rhombohedral AsI3 (R-3): theory against experiment

### Static dielectric constant
| source | value | notes |
|---|---|---|
| r²SCAN+D4 | 10.3 | calculated |
| experiment | 5.4 | D0_5, trigonal, at 375 MHz |

### Highest zone-center phonon (calculated without LO-TO splitting)
| source | value | notes |
|---|---|---|
| r²SCAN+D4 | 206 cm⁻¹ | calculated |
| experiment | 216 cm⁻¹ | solid-state vibrational spectra |

### Volume
| source | value | notes |
|---|---|---|
| r²SCAN+D4 | 39.66 Å³/atom | calculated |
| r²SCAN | 42.7 Å³/atom | calculated |
| experiment | 40.19 Å³/atom | diffraction |
| experiment | 40.19 Å³/atom | diffraction |